First-principles data

- Zn5CdS5Se (P3m1), biaxially strained by +2% in the (11-20) plane, cell otherwise fixed: HSE06@PBE calculated direct band gap 1.982 eV
- SiO2 (Fd-3m), 3 GPa: MS2 calculated direct band gap 5.834 eV [measured: SiO2 (P42/mnm) at ambient pressure: optical gap = 8.75 eV (single crystal, 290 K, optical absorption threshold)]
- WNbCsO6 (Imma), +4.5% equibiaxial strain in (100): r2SCANh calculated direct band gap 3.849 eV
- ordered ZnS0.5Se0.5 (P3m1): GLLB-SC calculated direct band gap 2.476 eV